Simulation summary

ordered ZnS0.75Te0.25 (space group #156) / GW (G0W0@PBE) / calculated smallest direct gap 1.154 eV
SnPb3O4 (space group #107), (001) in-plane biaxial strain of +1.2% / GW (G0W0@PBE) / calculated smallest direct gap 2.120 eV
orthorhombic ZnSiN2 (space group Pna21), +1.5% uniaxial strain along [100] / r²SCAN+rVV10 / calculated smallest direct gap 4.137 eV
SnS, sheet, +3.2% uniaxial strain along a shortest lattice vector / DFT (PBE) (remark: doubtful: the k-points may have missed a band edge, or a crossing of bands) / calculated smallest direct gap 1.272 eV
boron nitride (space group #42), uniaxially strained by +1.2% along [100] / LDA (VWN) / calculated smallest direct gap 4.330 eV; vs observed: BN (hexagonal (h-BN), P63/mmc): smallest direct gap 6.45 eV (film, doped, 300 K, photocurrent excitation spectroscopy)
MgCdS2 (space group R-3m), -0.8% uniaxial strain along [11-20] / HSE06@PBE / calculated smallest direct gap 2.531 eV
ordered Si0.5Ge0.5 (space group #187), (0001) in-plane biaxial strain of +0.8% / DFT (PBE) / calculated smallest direct gap 0.395 eV
HfSiC2 (space group #186) / optB86b-vdW / calculated smallest direct gap 1.041 eV
ordered ZrS0.5Se1.5 (space group #156), lattice fixed to that of Sn2SSe3 / rev-vdW-DF2 / calculated smallest direct gap 0.762 eV
Cs2Ag4Cl4IBr (space group Pm), -2.4% uniaxial strain along [001], other dimensions held / DFT (r2SCAN) / calculated smallest direct gap 2.609 eV
hydrogen (space group #139) / PBE0 / calculated smallest direct gap 12.01 eV; vs observed: H2 (solid, P63/mmc): optical gap 11.1 eV (solid hydrogen, absorption edge, approximate)
Mg2TiGeO6 (space group #146) / RPBE / calculated smallest direct gap 3.103 eV